Computed values

ordered Mg0.5Zn0.5O [I-42d], +1% (100) biaxial strain; PBE+D3; energy difference ΔE with respect to the unstrained lattice: 0.393 meV/atom; mean in-plane stress σ∥ (positive = tensile): 0.560 GPa
ordered CsGeCl1.5I1.5 [P-4m2]; MACE-MPA-0 (machine-learned potential) (remark: without LO-TO splitting); ω_max(Γ): 197 cm^-1
ordered MgTi0.5Hf0.5O3 [R3]; GGA-PBEsol (remark: doubtful); conduction-band effective mass: 3.61 m₀
TaTe8W [P422]; PBE+D3(BJ); electronic DOS in a window of about ±0.2 eV centered on the Fermi energy: 0.386 states/eV per atom
Mg3NiO4 [Pm-3m]; HSE; highest spin moment of any atom: 1.635 Bohr magnetons
Ni3PdSi2Sn2 [Pm]; GGA-PBE; electronic DOS in a window of about ±0.2 eV centered on the Fermi energy: 0.500 states/eV per atom
molybdenum monophosphide [P-6m2], -2.4% (0001) biaxial strain; WC; volume per atom: 14 Å^3/atom [experiment: unstrained MoP (P-6m2): volume = 14.35 Å³/atom (diffraction)]
α-elemental boron [R-3m], uniaxially strained by -0.75% along [1-100]; CHGNet 0.3.0 (machine-learned potential); energy difference ΔE with respect to the unstrained lattice: 0.011 meV/atom; σ_uniaxial (tensile > 0): -0.189 GPa
Zn4S3Se [P3m1]; r²SCAN; volume per atom: 20 Å^3/atom
ordered Na0.5Li0.5Cl0.5I0.5 [P4/mmm]; GGA-PBEsol; unit-cell parameter a: 4.037 Å; cell parameter along the c axis: 6.064 Å; density: 3.231 g/cm³; mean nearest-neighbor separation: 2.855 Å
WVSe4 [P-6m2], on the lattice of WMoSe4; GGA-PBEsol; theoretical band gap: 0.0 eV
Mn5Ni4Pt [P4/mmm]; SevenNet-0 (machine-learned potential); volume per atom: 13 Å^3/atom
WMo3N4 [C2/m], -0.75% biaxial strain in the (001) plane; GGA-PBE; longest Mo–neighbour distance in the first coordination sphere: 2.200 Å; strain component in the direction normal to (001): 0.524 %
Zr4Al2CN [P-3m1], +1.2% biaxial strain in the (0001) plane; PET-OMAD-S (machine-learned potential); volume per atom: 17 Å^3/atom
B2 CuZr; r²SCAN (remark: doubtful: the average over energy may be far from the value at the Fermi level itself, and can even change the other way); electronic DOS in a window of about ±0.2 eV centered on the Fermi energy: 1.363 states/eV per atom
C7GeSi8 [Pm], -1% (100) biaxial strain; GGA-PBEsol; unit-cell parameter a: 5.578 Å; length of lattice vector b: 3.094 Å; cell parameter along the c axis: 10.57 Å; density: 3.519 g/cm³; mean nearest-neighbor separation: 1.903 Å; shortest C–X distance (X in the first shell): 1.844 Å
Al2CuPt [P21], strained +2.4% in shear between [100] and [010]; GGA-PBEsol; theoretical band gap: 0.0 eV
moschelite (dimercury diiodide); PET-OMAD-S+D3(BJ) (machine-learned potential) (remark: without LO-TO splitting); ω_max(Γ): 184 cm^-1 [experiment: highest zone-centre phonon = 194 cm⁻¹ (Raman and infrared spectroscopy)]
NbO3Sr [Cmcm]; GGA-PBE; electronic DOS in a window of about ±0.2 eV centered on the Fermi energy: 0.328 states/eV per atom
ordered Si2.5Ge0.5N4 [Cc], +1% (001) biaxial strain; GGA-PBEsol; theoretical band gap: 4.0 eV
ordered In0.5Al0.5As0.5Sb0.5 [Pmm2], +1% (001) biaxial strain; PBE+D4; energy difference ΔE with respect to the unstrained lattice: 1.311 meV/atom; mean in-plane stress σ∥ (positive = tensile): 0.733 GPa
CuLaS2 [P21/c]; GGA-PBEsol; unit-cell parameter a: 6.502 Å; length of lattice vector b: 7.235 Å; cell parameter along the c axis: 6.833 Å; density: 5.561 g/cm³; mean nearest-neighbor separation: 2.448 Å; β (conventional cell): 97.93 degrees [experiment: a = 6.619, b = 7.31, c = 6.926 Å (diffraction, on the paper's own axes), density = 5.29 g/cm³ (monoclinic, single crystal, directly measured density)]
BiNbS2Se2, 2D form, in-plane strain: +3%, biaxial; revPBE; energy difference ΔE with respect to the unstrained lattice: 12.74 meV/atom; mean in-plane 2D stress (positive = tensile): 1.502 N/m
HfNbO4 [P-4m2]; GGA-PBEsol; unit-cell parameter a: 3.548 Å; cell parameter along the c axis: 5.039 Å; density: 8.778 g/cm³; mean nearest-neighbor separation: 2.055 Å; shortest interatomic distance involving Nb: 2.041 Å